Computed values

Crystal; Symmetry; Case; Method; Remark; Volume [Å³/atom]; measured
SbNS2F6; C2/m; P = 2 GPa; r2SCAN+D3(BJ); -; 14.8; -
Ba6Pt5O15; R32; -; r2SCAN; -; 15.7; -
AlBN2; P3m1; -; r2SCAN; -; 8.2; -
Pb2SnHf3O9; P4/mmm; -; MACE-MPA-0 (machine-learned potential); -; 14.3; -
CoPt3GeSi3; Pm; biaxial ε∥ = -1.6%, (010) plane; MACE-MPA-0 (machine-learned potential); -; 14.6; -
MgCdSe2; P4/mmm; -; r2SCAN+D4; -; 21.7; -
LaMnO3 (lanthanum manganite); Pnma; -; PET-OMat-S (machine-learned potential); -; 12.7; volume 12.12 Å³/atom (diffraction)
C14H8Fe2N6O4S4; P-1; P = 2 GPa; r2SCAN+D3(BJ); -; 11.2; C14H8Fe2N6O4S4 (P-1) at ambient pressure: volume 12.81 Å³/atom (273 K, diffraction)
Li3Ge; Fm-3m; -; MACE-MPA-0 (machine-learned potential); -; 15.1; -
WMoP2Sb2; Cm; biaxial ε∥ = -1.2%, (001) plane; PBEsol; -; 17.3; -
Sr2TiPtO6; Fm-3m; -; optB88-vdW; -; 12.4; -
Fe13Ge3; Pm-3m; +3% uniaxial strain along [111]; HSE06; doubtful; 12.8; -
Fe3PtPd2Ni2; Amm2; biaxial ε∥ = -1%, (010) plane; PET-OMat-S (machine-learned potential); -; 13.0; -
TiNi2Zn; P4/mmm; -; PBEsol; -; 12.3; -
Li3Y3Pd2PtSi3; Cm; Cm site ordering; PBEsol; -; 16.2; -
LiAgHgTaTe4; P222; -; r2SCAN; -; 38.5; -